DFT results

Compound	Space group	System	Method	Result	lab value
rhombohedral ordered Ba0.5Ca1.5Rh3Cu	R3m	under uniaxial strain of -3.6% in the [0001] direction	DFT-HSE06	N(E) within ~0.4 eV of E_F 0.577 states/eV per atom; strain-induced change in total energy 9.829 meV per atom; uniaxial stress (+ tensile, − compressive) -4.942 GPa	-
Pb5SO8	P21/c	-1% biaxial strain in the (001) plane	DFT-r2SCAN	average volume per atom 18 Å3/atom	unstrained Pb5SO8 (P21/c): volume = 17.52 Å³/atom (diffraction)